First-principles data

tetragonal intermetallic PtNi6Au in P4/mmm
functional: PET-OMat-S (machine-learned potential)
formation energy: 0.00 eV/atom

CuSnBi in I4mm
functional: DFT (LDA)
remark: doubtful
mean magnitude of the group velocity on the Fermi surface: 8.351 10⁵ m/s

perovskite BiInO3 in Pna21
functional: DFT-PBEsol
remark: doubtful
direction-averaged hole mass mh (harmonic mean): 2.513 m₀

tetragonal intermetallic MgPtPd2 in P4/mmm
functional: DFT-HSE06
Debye temperature (elastic): 278.6 K

CsAuS in Cmcm
functional: r2SCANh
computed band gap Eg: 2.78 eV

monoclinic AlSbSe in Cm
functional: rev-vdW-DF2
formation energy: -0.47 eV/atom

trigonal NbW3Se5Te3 in P3m1
functional: rVV10
average volume per atom: 23.6 Å³/atom

L21 FeCo2In
functional: DFT-r2SCAN
density: 9.140 g/cc
average nearest-neighbor distance ⟨dNN⟩: 2.572 Å
unit-cell parameter a: 5.941 Å
mean distance d_avg of the 8 nearest atoms from the In site: 2.572 Å
lab value: a = 5.716 Å (diffraction)